DFT results

When Ba₂Au₄CuGe₃ [P4̄m2, #115] is calculated with PET-MAD-S 1.6 (machine-learned potential), the volume is 22 Å^3/atom.
When YC [Fm-3m] is calculated with SOGGA11, the enthalpy of formation is -0.2 eV per atom.
When elemental fluorine (F) [R3̄m, #166] (under an applied pressure of 8 GPa) is calculated with r²SCAN+D3(BJ) (remark: doubtful: two programs disagree under rVV10), the electron effective mass m* is 1.14 mₑ.
We ran PBEsol on delafossite silver aluminum oxide [R3̄m, #166] (uniaxial strain ∥ [112̄0]: +0.75%) and found that its calculated band gap is 1.5 eV. In the lab, unstrained AgAlO2 (R-3m) shows an optical gap of 3.6 eV (powder, diffuse reflectance).